BaHgO<sub>2</sub> (space group R-3m), uniaxial strain ∥ [1-100]: +2.4%, transverse dimensions constant; DFT (PBE); energy relative to the unstrained cell 2.227 meV/atom; uniaxial stress, positive in tension 1.358 GPa
InY<sub>3</sub>Al<sub>2</sub>N<sub>6</sub> (space group P3m1); DFT (PBE); volume 15.4 Å³/atom
Mn<sub>4</sub>OF<sub>6</sub> (space group Ccce); PBE+U; lattice constant a 10.28 Å; lattice constant b 10.29 Å; lattice constant c 5.234 Å
ZrSi<sub>5</sub>C<sub>6</sub> (space group P3m1); GFN1-xTB (tight binding); volume 12.2 Å³/atom
W<sub>3</sub>S<sub>4</sub>Se<sub>2</sub>, freestanding sheet, both in-plane lattice constants changed by -1.2%; DFT (r2SCAN) (remark: doubtful); electron effective mass 0.34 m_e
Bi<sub>3</sub>SbSe<sub>3</sub>Te<sub>3</sub>, freestanding sheet; DFT-LDA; electron affinity 5.20 eV
CdAl2SnO6 (space group P-6m2); DFT (r2SCAN); formation energy -1.76 eV/atom
TlIn3As4 (space group P3m1); DFT (PBEsol); density 6.130 g/cm³; mean distance to the nearest neighbour 2.647 Å; lattice constant a 4.322 Å; lattice constant c 14.21 Å; mean distance from the As site to its 4 nearest neighbours 2.653 Å
AgBiNb<sub>2</sub>O<sub>6</sub> (space group Pmm2); DFT (PBEsol); formation energy -1.88 eV/atom
O3-NaCoO<sub>2</sub> (space group R-3m); vdW-DF-cx (remark: doubtful: it includes the strain energy of another functional's geometry); formation energy -1.51 eV/atom
cubic perovskite SrVO<sub>3</sub>; DFT (r2SCAN); largest spin moment on one atom 1.001 μB
GeGa<sub>2</sub>Se<sub>2</sub>Te<sub>2</sub> (space group I-4m2); SevenNet-0 (machine-learned potential); volume 26.0 Å³/atom
TiMoC (space group P3m1), uniaxial strain ∥ [0001]: +1%, transverse dimensions constant; TPSS; density of states within about 0.2 eV of the Fermi level 0.539 states/eV per atom; mean Fermi velocity 1.977 10⁵ m/s
Ge<sub>2</sub>SiC (space group P3m1), +1.5% equibiaxial strain in (0001); DFT (PBE); lattice constant a 3.642 Å; lattice constant c 6.044 Å; density 4.434 g/cm³; mean distance to the nearest neighbour 2.140 Å; shortest distance from Si to its first shell of neighbours 2.321 Å; longest distance from Si to its first shell of neighbours 2.432 Å
LaScO3 (space group P3m1); MACE-MPA-0 (machine-learned potential); volume 14.3 Å³/atom [experiment: LaScO3 (Pnma): volume = 13.31 Å³/atom (diffraction)]
Li<sub>2</sub>TaAsO<sub>6</sub> (space group R3); HSE06@PBE; calculated band gap 4.39 eV